[r2SCAN+D3(BJ)] Zn5CdMgTe7 (R3m): volume = 29.6 Å^3/atom
[GFN1-xTB (tight binding)] h-boron nitride (P63/mmc), +1% uniaxial strain along [11-20] (remark: without LO-TO splitting): highest Γ-point phonon frequency = 1242 cm⁻¹ [measured: unstrained BN (hexagonal, AA' stacking, P63/mmc): highest zone-centre phonon 1366 cm⁻¹ (Raman spectroscopy)]